Task: estimate the PBEsol result for the Co-Pd compound Co2Pd (Immm) (biaxially strained by -3% in the (001) plane).
Answer: density of states within about 0.2 eV of the Fermi level 1.054 states/eV per atom, mean Fermi velocity 2.948 10⁵ m/s, spin polarisation near the Fermi level -74.07 %, largest spin moment on one atom 1.727 μB and mean in-plane stress, positive in tension -11.83 GPa

Q: What does PW91 give for InRu (Pm-3m)?
A: The volume is 16.8 Å³ per atom.

Task: estimate the PBE0@PBE result for yttrium tungsten oxide (Y2WO6) (Aea2) (cell parameters taken from Bi2WO6).
Answer: calculated band gap 5.03 eV

Q: What does PBEsol give for Ga3N2P (P3m1)?
A: The volume is 14.0 Å³ per atom.

Q: What does MACE-MPA-0 (machine-learned potential) give for hafnium titanium niobium nitride (Hf2Ti2NbN5) (Imm2)?
A: The lowest optical phonon at the zone centre (negative if imaginary) is 77.32 cm⁻¹.

Q: What does revPBE give for ordered Sc0.5In0.5N (P3m1)?
A: The calculated band gap is 1.46 eV.

Task: estimate the LDA result for an isolated sheet of HfZrN2Br2 (uniaxial strain εyy = +6%, y in-plane and ⊥ shortest lattice vector).
Answer: ionization potential 6.51 eV

Q: What does RPBE give for Pb8SSe7 (Amm2) (remark: doubtful: the gap is so narrow that the bands may be inverted)?
A: The mean electron effective mass is 0.14 electron masses.

Task: estimate the PBE result for the Sr-Zr-Pt compound SrZrPt4 (F-43m).
Answer: density of states within about 0.2 eV of the Fermi level 0.481 states/eV per atom

Q: What does LDA give for tin antimonide (SnSb7) (R-3)?
A: The volume is 28.0 Å³ per atom.

Q: What does PBEsol give for hafnium zirconium carbide (Hf2ZrC3) (Cmmm) (remark: doubtful: it includes the strain energy of another functional's geometry)?
A: The energy relative to the I4/mmm order is 0.021 meV/atom.

Q: What does PBE give for copper gallium titanium sulfide (CuGaTi2S6) (P4/mmm)?
A: The density is 3.339 g/cm³, the mean distance to the nearest neighbour is 2.535 Å, the lattice constant a is 4.726 Å, the lattice constant c is 9.381 Å and the mean distance from the S site to its 2 nearest neighbours is 2.363 Å.

Q: What does PBE+U give for gadolinium cobalt germanide (GdCo9Ge2) (I4_1/amd)?
A: The lattice constant a is 9.787 Å and the lattice constant c is 6.403 Å.

Q: What does PW91 give for Hf2SiC3 (Cm) (cell parameters taken from Ge2SiC3)?
A: The density of states within about 0.2 eV of the Fermi level is 0.549 states/eV per atom.

Q: What does r²SCAN give for palladium nickel silicide (PdNi3Si4) (Pm) (uniaxial strain ε = -1.2% along [001])?
A: The volume is 12.6 Å³ per atom.

Q: What does r²SCAN give for Na2H8AsPO10 (Pm) (at 3 GPa)?
A: The volume is 9.1 Å³ per atom.

Q: What does RPBE give for ordered Ta0.25Nb0.75P (C2) (biaxially strained by -3% in the (010) plane)?
A: The calculated band gap is 0.00 eV.

Task: estimate the PBE result for willemite-II Si3N4 (biaxially strained by +0.5% in the (111) plane) (remark: doubtful).
Answer: mean electron effective mass 0.70 electron masses
In the lab, Si3N4 (amorphous) shows an electron mass of 0.5 m_e (film, approximate value).

Q: What does rigid-ion Morse (force field) give for SnSiGe2O8 (C2/m) (C2/m site ordering, fraction of unlike pairs = 33%)?
A: The volume is 9.8 Å³ per atom.

Q: What does PBE give for dysprosium cobalt boride (DyCoB4) (Pbam)?
A: The formation energy is -0.59 eV per atom.

Q: What does PBEsol give for L12 Pt3Sn (Pm-3m)?
A: The density of states within about 0.2 eV of the Fermi level is 0.295 states/eV per atom and the mean Fermi velocity is 3.118 10⁵ m/s.

Q: What does PBE+D3(BJ) give for BAlAsSb (Pmm2)?
A: The density of states at the Fermi level is 0.040 states/eV per atom.

Task: estimate the PBE result for the Fe-Pd compound FePd (R-3m) (biaxially strained by -1% in the (10-10) plane).
Answer: net magnetic moment 1.63 μB per atom
As measured, unstrained Fe0.5Pd0.5 (alloy, Fm-3m) has a saturation moment per atom of 1.586 μB.

Task: estimate the GFN1-xTB (tight binding) result for AlB3N4 (Pmm2) (at 1.5 GPa) (remark: doubtful: it relaxed to a cell whose proportions differ from the given one's by over 8%).
Answer: lowest optical phonon at the zone centre (negative if imaginary) -325.4 cm⁻¹

Q: What does PBEsol give for iron silver selenide (Fe3Ag3Se4) (Cm)?
A: The density is 6.988 g/cm³, the mean distance to the nearest neighbour is 2.503 Å, the lattice constant a is 9.959 Å, the lattice constant b is 9.399 Å, the lattice constant c is 4.101 Å and the β of the conventional cell is 92.45 °.

Task: estimate the PBE result for strontium zirconium tin oxide (Sr2ZrSnO6) (I4/m) (biaxially strained by -2% in the (110) plane).
Answer: volume 13.8 Å³ per atom

Task: estimate the MACE-MPA-0 (machine-learned potential) result for tantalum phosphide (Ta5P6) (P6_3/mcm) (biaxially strained by +0.75% in the (10-10) plane).
Answer: energy relative to the unstrained cell 1.286 meV/atom and mean in-plane stress, positive in tension 1.671 GPa

Q: What does PET-OMAD-S (machine-learned potential) give for ordered Cd0.2Zn0.8S (R3m) (biaxially strained by +1.2% in the (0001) plane)?
A: The volume is 20.6 Å³ per atom.

Task: estimate the PBEsol result for ordered Mg0.5Zn0.5O (Pmn2_1) (biaxially strained by +0.5% in the (001) plane).
Answer: static dielectric constant 7.4

Task: estimate the r²SCAN result for cobalt bismuth oxide (Co2Bi3O7) (Cmc2_1).
Answer: net magnetic moment 0.42 μB per atom

Q: What does PBE give for an isolated sheet of GeSb2STe3 (uniaxial strain εyy = -3%, y in-plane and ⊥ shortest lattice vector)?
A: The calculated smallest direct gap is 0.511 eV.

Task: estimate the PBEsol result for hafnium zirconium niobium nitride (HfZrNbN3) (P-3m1).
Answer: lattice constant a 3.168 Å, lattice constant c 15.45 Å, density 10.01 g/cm³ and mean distance to the nearest neighbour 2.221 Å